Simulation summary

crystal & space group & case & experiment & theory & remark & result \\
\hline
C₅GeSi₂ & Cm & - & - & PET-OMat-S (machine-learned potential) & - & formation energy 0.26 eV/atom \\
NaTi2VF11 & C2/m & - & - & DFT (r2SCAN) & - & net magnetization 0.20 μB per atom \\
CFeO₂Sr & P4/mmm & ε_biax = +1.2% in the (100) plane & - & SevenNet-l3i5 (machine-learned potential) & - & strain energy per atom 2.419 meV/atom; mean in-plane normal stress in the tension-positive convention 2.743 GPa \\
Ga₇InSe₈ & P3m1 & ε_biax = -3% in the (0001) plane & - & HSE06@PBE & - & calculated energy gap 1.83 eV \\
Cr₃KO₉Si₂ & Cmcm & - & - & PBE+U & - & net magnetization 0.00 μB per atom \\
CuZr & Cm & ε_biax = -2.4% in the (100) plane & unstrained CuZr (amorphous): density 7.3 g/cm³ (metallic glass) & DFT (PBEsol) & - & lattice parameter a 6.601 angstrom; unit-cell parameter b 7.968 angstrom; length of lattice vector c 5.226 angstrom; density ρ 7.686 g/cm³; mean nearest-neighbour distance 2.580 angstrom; smallest first-neighbour distance of copper 2.488 angstrom \\
H₂O & P4₂nm & uniaxial strain ∥ [001]: +3.6%, transverse dimensions constant & - & r2SCAN+D3(BJ) & - & mean nearest-neighbour distance 0.983 angstrom; smallest first-neighbour distance of hydrogen 0.983 angstrom; d_max from H to its first coordination shell 0.983 angstrom \\
W3Mo5 & Cmm2 & - & - & EAM (force field) & - & cell volume per atom 15.8 Å3/atom \\
AlAsInP & Pmm2 & - & - & PBEsol+D3(BJ) & - & calculated energy gap 1.05 eV \\
cubic CaMnO₃ & - & - & CaMnO3 (perovskite, Pnma): ordered moment 2.7 μB (for Mn, 97% of Mn as Mn4+) & DFT (PBEsol) & - & max. atomic spin moment ms 2.173 Bohr magnetons \\
AlCoTa & Cmmm & - & - & DFT (PBE) & - & cell volume per atom 14.3 Å3/atom \\
AuMnSb & I4̄m2 & - & AuMnSb (F-43m): ordered moment 4.2 μB (for Mn) & DFT (PBEsol) & - & near-Fermi-level density of states (DOS, window half-width ≈ 0.4 eV) 0.288 states/eV per atom; max. atomic spin moment ms 4.087 Bohr magnetons; isotropic shear modulus μ (Hill approximation) 21.19 GPa; VRH-averaged elastic modulus E 59.27 GPa; isotropic Poisson ratio (VRH) 0.399; vL (polycrystal) 3.612 km/s \\
BiNbO₄ & I4̄m2 & - & - & DFT (PBE) & doubtful & electron effective mass 0.51 mₑ \\
InLi₂Mg & Fm3̄m & 2 GPa & - & PET-OMat-S (machine-learned potential) & - & vL (polycrystal) 4.593 km/s; transverse wave speed cT in a polycrystalline solid 2.812 km/s; ΘD (elastic) 354.3 K \\
α-quartz GeO₂ & - & - & volume 13.54 Å³/atom (298 K, diffraction) & SevenNet-0 (machine-learned potential) & - & cell volume per atom 14.3 Å3/atom \\
Li₄MoO₄ & I4/m & - & - & DFT (PBEsol) & - & density ρ 3.382 g/cm³; mean nearest-neighbour distance 1.910 angstrom; lattice parameter a 7.623 angstrom; length of lattice vector c 3.172 angstrom; mean Mo-site bond distance (CN = 4) 1.912 angstrom \\